Calculated properties

[r2SCAN+D3(BJ)] 1T-TiTe2 (P-3m1), +1.5% uniaxial strain along [1-100]: average volume per atom = 27.2 Å³/atom; vs measured: unstrained TiTe2 (P-3m1): volume = 26.76 Å³/atom (diffraction)
[HSE12s+SOC] monoclinic Ba2MgIn3 (Cm): average volume per atom = 33.2 Å³/atom
[PBEsol] Hg4CdSeTe4 (R3m), +3.6% shear strain between [11-20] and [0001]: lowest zone-centre optic mode frequency (negative when imaginary) = 15.60 cm^-1
[HSE06] rhombohedral HgPb3Se3Te (R3m): calculated Eg = 1.12 eV
[PBEsol] tetragonal Ca2LaY (P4mm): calculated Eg = 0.00 eV
[PBEsol] triclinic Lu3ScS8 (P1): formation enthalpy = -1.70 eV per atom
[PBEsol] MnFeZn4 (P4/mmm): DOS near EF (about ±0.2 eV) = 0.479 states/eV per atom, electron spin polarization in an energy window around EF = -17.05 %, G_VRH = 48.78 GPa, VRH-averaged elastic modulus E = 129.1 GPa, single-crystal elastic constant C11 = 225.1 GPa, single-crystal elastic constant C12 = 46.20 GPa
[HSE06] chalcopyrite lithium gallium selenide: crystallographic density Dx = 4.160 g cm⁻³, average nearest-neighbor distance = 2.450 angstrom, lattice parameter a = 5.870 angstrom, length of lattice vector c = 10.87 angstrom, average bond length from Se to its 4 closest atoms = 2.482 angstrom; vs measured: a = 5.861, c = 10.728 Å (powder X-ray diffraction); LiGaSe2 (Pna21): density = 4.24 g/cm³ (single crystal, calculated from X-ray cell)
[MACE-MPA-0 (machine-learned potential)] Ba2PdPtGe6 (Amm2): formation enthalpy = -0.60 eV per atom
[vdW-DF-cx] tetragonal KZn2AlS4 (I-42m) (remark: doubtful): directionally averaged hole effective mass (harmonic mean) = 3.158 mₑ
[PBEsol] tetragonal barium orthogermanate (I4/mmm): calculated Eg = 2.50 eV
[HSE06+BSE] rhombohedral MgZnO2 (R3m): refractive index n at 589 nm with electron-hole interaction = 2.016
[r²SCAN] cubic SrThF6 (Fm-3m): average volume per atom = 25.2 Å³/atom
[r2SCAN+SOC] Mg2HfTiAg8 (Immm) (remark: doubtful: it includes the strain energy of another functional's geometry): excess enthalpy over a mechanical mixture of Cmmm MgTiAg4 and Cmmm MgHfAg4 = 0.803 meV per atom
[LDA (VWN)] monoclinic Co5Ir (C2/m): DOS near EF (about ±0.2 eV) = 1.409 states/eV per atom, electron spin polarization in an energy window around EF = -31.91 %, highest spin moment of any atom = 1.579 μ_B
[HSE06] Ir3Ga2Al (P4/mmm) (remark: without LO-TO splitting): highest optical phonon frequency at Γ = 388 cm^-1